Calculated properties

According to r2SCAN+D4, Cu2InAlTe2Se2 in P1 has a ΔHf of -0.49 eV atom⁻¹.
At the SCAN level, TiRuNiAl in F-43m shows a ΔHf of -0.81 eV atom⁻¹.
According to LDA, Cs2Cd2SPo2 in C2/m has a ΔHf of -0.75 eV atom⁻¹.
At the PBEsol level, La2Y2GePTe2 in P2/m shows a ΔHf of -1.43 eV atom⁻¹.
At the LDA level, Al4PAs3 in Pmm2 shows a ΔHf of -0.50 eV atom⁻¹.
According to r2SCAN+D3(BJ)-ATM, YOCl in R-3m has a ΔHf of -3.50 eV atom⁻¹. In experiments on YOCl (P4/nmm), the formation enthalpy is -3.53 eV/atom (powder, 298 K, oxide melt drop solution calorimetry).
According to SevenNet-0+D3(BJ) (machine-learned potential), Ba4Y3BiO10 in P1 has a ΔHf of -2.80 eV atom⁻¹.
At the PBEsol level, CuZrSe2 in P-3m1 shows a ΔHf of -0.88 eV atom⁻¹.
According to SevenNet-l3i5 (machine-learned potential), Pb2AlNbO6 in I4/m has a ΔHf of -2.09 eV atom⁻¹.
According to LDA, GaGeO3 in P-31m has a ΔHf of -1.91 eV atom⁻¹.
According to MS0, CsRb2GaF6 in P-1 (remark: doubtful: it includes the strain energy of another functional's geometry) has a ΔHf of -2.82 eV atom⁻¹.
At the PBEsol level, K4Au4Se2TeS in Imm2 shows a ΔHf of -0.65 eV atom⁻¹.
According to BEEF-vdW, V3Pd2 in I4/mmm has a ΔHf of -0.20 eV atom⁻¹.
According to PBEsol, TiPtSi in P63mc has a ΔHf of -0.99 eV atom⁻¹.
At the LDA level, RhIn2 in Fm-3m shows a ΔHf of -0.33 eV atom⁻¹.
At the r2SCAN level, LaNiRuSi2 in I-4m2 shows a ΔHf of -0.83 eV atom⁻¹.